{"formula": "cubic lanthanum cobalt manganite", "sg": "Fm-3m, no. 225", "xc": "DFT-LDA", "volume [Å³ per atom]": 10.6}
{"formula": "Cs2AgBiF6", "sg": "Fm-3m", "xc": "HSE06 hybrid DFT", "calculated band gap [eV]": 4.25}
{"formula": "orthorhombic nickel monosilicide", "sg": "Pmmn, no. 59", "case": "uniaxial strain ε = +2.4% along [010]", "xc": "DFT (PBEsol)", "volume [Å³ per atom]": 11.3, "measured": "unstrained NiSi (Pnma): volume 12.09 Å³/atom (diffraction)"}
{"formula": "β-tin", "sg": "I4_1/amd, no. 141", "xc": "DFT (PBEsol)", "volume [Å³ per atom]": 26.9, "measured": "volume 27.06 Å³/atom (298 K, diffraction)"}
{"formula": "DyY", "sg": "P-6m2", "case": "+2.4% uniaxial strain along [0001]", "xc": "DFT-LDA", "net moment [μB per atom]": 2.33}
{"formula": "NbMg", "sg": "Pm-3m", "xc": "DFT (PBEsol)", "density of states within about 0.2 eV of the Fermi level [states/eV per atom]": 1.130, "mean Fermi velocity [10⁵ m/s]": 3.454}
{"formula": "MgZnAl4Se8", "sg": "F-43m", "xc": "HSE06@PBE", "calculated smallest direct gap [eV]": 2.587}
{"formula": "monoclinic Co4SiGe3", "sg": "Pm, no. 6", "case": "in the unit cell of Pt4SiGe3", "xc": "r2SCAN meta-GGA", "density of states within about 0.2 eV of the Fermi level [states/eV per atom]": 0.778}
{"formula": "VSn2S6", "sg": "P-3m1", "xc": "DFT-LDA", "remark": "doubtful: it includes the strain energy of another functional's geometry", "energy of formation [eV per atom]": -0.61}
{"formula": "rhombohedral cadmium tin phosphide", "sg": "R3m, no. 160", "xc": "PET-OMAD-S (machine-learned potential)", "energy of formation [eV per atom]": -0.02, "measured": "CdSnP2 (I-42d): formation enthalpy -89.8 kJ/mol"}
{"formula": "monoclinic SnSi11", "sg": "Cm, no. 8", "xc": "GFN1-xTB (tight binding)", "volume [Å³ per atom]": 22.6}
{"formula": "monoclinic WMo", "sg": "P2/m, no. 10", "xc": "DFT (PBEsol)", "density of states within about 0.2 eV of the Fermi level [states/eV per atom]": 0.524}